Calculated properties

With MACE-MPA-0 (machine-learned potential), we obtain for Y2GaAlO6 (R3) a bulk modulus of 164 GPa.
Calculations on Cu (Fm-3m) with r²SCAN yield an elastic constant C44 of 91.43 GPa. Experiment gives Cu (Fm-3m) a C44 of 75.4 GPa (cubic, single crystal, 298 K).
Calculations on CuInSi2O6 (C2/c) with HSE06 yield a computed band gap of 2.84 eV.
Calculations on Ge3Si5 (No. 215) with Tersoff (force field) yield a volume of 21.0 Å³/atom.
Calculations on Co4Fe2MnNi5 (No. 25) ((001) in-plane biaxial strain of -0.8%) with PBE yield a lattice constant a of 3.506 Å, a lattice constant b of 3.525 Å, a lattice constant c of 10.77 Å, a density of 8.684 g/cm³, a mean distance to the nearest neighbour of 2.486 Å and a shortest distance from Ni to its first shell of neighbours of 2.486 Å.
With LDA, we obtain for rutile tin dioxide (No. 136) (-3% [001] uniaxial strain) a mean electron mass of 0.20 m_e. In experiments on unstrained SnO2 (P42/mnm), the electron mass is 0.3 m_e (density-of-states).
With r2SCAN+rVV10, we obtain for MoS2Se2W (No. 156) ((0001) in-plane biaxial strain of +2%) (remark: without LO-TO splitting) a top optical phonon of 433 cm-1.
Calculations on CaF8Ga2H2Sr (No. 139) ((100) in-plane biaxial strain of +2%) with PBEsol yield a lattice constant c of 6.747 Å, a density of 3.669 g/cm³, a mean distance to the nearest neighbour of 1.935 Å, a shortest distance from F to its first shell of neighbours of 1.931 Å, a longest distance from F to its first shell of neighbours of 1.935 Å and a strain normal to the (100) plane of -1.362 %.
With PET-MAD-S 1.6 (machine-learned potential), we obtain for ZrTiN2 (P4/mmm) an elastic constant C44 of 109.6 GPa, a Poisson's ratio (Hill average) of 0.252, a longitudinal speed of sound in a polycrystal of 8.265 km/s, a transverse speed of sound in a polycrystal of 4.759 km/s and an elastic Debye temperature of 707.6 K.
With LDA, we obtain for C4Fe3Ru (No. 146) ((11-20) in-plane biaxial strain of -0.75%) a volume of 8.5 Å³/atom.
With PBEsol, we obtain for Cr2MoN4W (No. 156) ((0001) in-plane biaxial strain of -1.2%) (remark: doubtful) a strain normal to the (0001) plane of 0.664 %.
With r²SCAN, we obtain for AlInN2 (No. 8) a hole mass (harmonic mean over directions) of 1.392 m_e.
With PBE, we obtain for Ni5Pt (No. 65) (-2% [001] uniaxial strain) a volume of 11.7 Å³/atom.
Calculations on Co9Mo (No. 187) (+1.6% biaxial (0001) strain at constant perpendicular cell length) with PBEsol yield a density of states within about 0.2 eV of the Fermi level of 0.959 states/eV per atom, a spin polarisation near the Fermi level of -44.50 %, a largest spin moment on one atom of 1.702 μB, an energy relative to the unstrained cell of 9.010 meV/atom and a mean in-plane stress, positive in tension of 8.209 GPa.
Calculations on CdHgSTe (No. 160) with Stillinger-Weber (force field) (remark: without LO-TO splitting) yield a top optical phonon of 328 cm-1.
Calculations on MnN2Na4S (No. 123) with LDA yield a computed band gap of 0.00 eV.
Calculations on VO2 (vanadium dioxide) (No. 227) with CHGNet 0.3.0 (machine-learned potential) yield an elastic constant C11 of -12.91 GPa, an elastic constant C12 of 66.57 GPa and an elastic constant C44 of 29.16 GPa.
Calculations on AlAuCs2I6 (No. 123) with PBEsol (remark: doubtful: it includes the strain energy of another functional's geometry) yield an energy of formation of -1.03 eV/atom.
Calculations on Mg3O8Zn5 (No. 6) (Pm atomic arrangement with 54% mixed pairs) with HSE06@PBE yield a computed smallest direct gap of 3.466 eV.
Calculations on layered perovskite MoO4Sr2 (at 2 gigapascals) with PBEsol yield a density of states within about 0.2 eV of the Fermi level of 0.347 states/eV per atom.
With RPBE+D3, we obtain for 4H-silicon carbide (remark: without LO-TO splitting) a top optical phonon of 905 cm-1. In the lab, SiC (3-layer polytype, F-43m) shows a highest zone-centre phonon of 795 cm⁻¹ (Raman).
With PET-OMat-S (machine-learned potential), we obtain for C3MoSi2 (No. 156) a bulk modulus of 210 GPa.
With PBE, we obtain for FeMnNi5Pt (No. 47) a lattice constant a of 3.610 Å, a lattice constant b of 5.134 Å, a lattice constant c of 5.158 Å, a density of 10.41 g/cm³ and a mean distance to the nearest neighbour of 2.513 Å.
With PBE, we obtain for Ba2HgO4Zn (No. 3) (+4.5% biaxial (100) strain at constant perpendicular cell length) a mean distance to the nearest neighbour of 2.186 Å, a shortest distance from Ba to its first shell of neighbours of 2.611 Å and a longest distance from Ba to its first shell of neighbours of 2.865 Å.
Calculations on a 2D form of IMgPZn (uniaxial strain εyy = +2%, y in-plane and ⊥ shortest lattice vector) with LDA (remark: doubtful) yield an ionization energy of 3.34 eV.
With PBEsol, we obtain for C5HfTa2W2 (No. 44) a volume of 10.9 Å³/atom.
Calculations on Co2CuNi (No. 25) with PET-OMat-S (machine-learned potential) yield a shear modulus (Hill average) of 75.12 GPa, a Young's modulus (Hill average) of 199.1 GPa, a Poisson's ratio (Hill average) of 0.325, a longitudinal speed of sound in a polycrystal of 5.670 km/s, a transverse speed of sound in a polycrystal of 2.888 km/s and an elastic Debye temperature of 432.4 K.
Calculations on TlGa2P3 (I-4m2) (on the lattice of TlIn2P3) with PBE (remark: doubtful) yield an elastic constant C44 of 35.11 GPa, a Poisson's ratio (Hill average) of 0.094, a longitudinal speed of sound in a polycrystal of 3.872 km/s, a transverse speed of sound in a polycrystal of 2.592 km/s and an elastic Debye temperature of 280.6 K.
Calculations on AlCMn3 (No. 221) (-2.4% [110] uniaxial strain) with revPBE yield a density of states within about 0.2 eV of the Fermi level of 0.734 states/eV per atom, a spin polarisation near the Fermi level of -41.70 % and a largest spin moment on one atom of 1.333 μB. Experimentally, unstrained AlCMn3 (perovskite type, Pm-3m) has an ordered moment of 1.25 μB (for Mn).
Calculations on BiCuS4Zn (No. 82) (at 0.5 gigapascals) with PBE yield a volume of 23.0 Å³/atom.
With PET-MAD-S 1.6 (machine-learned potential), we obtain for F4InNa (No. 166) (remark: without LO-TO splitting) a top optical phonon of 490 cm-1.
Calculations on CsMnI3 (cesium manganese iodide) (No. 194) with LDA yield a largest spin moment on one atom of 4.694 μB. As measured, it has an ordered moment of 3.7 μB (powder, for Mn, neutron diffraction).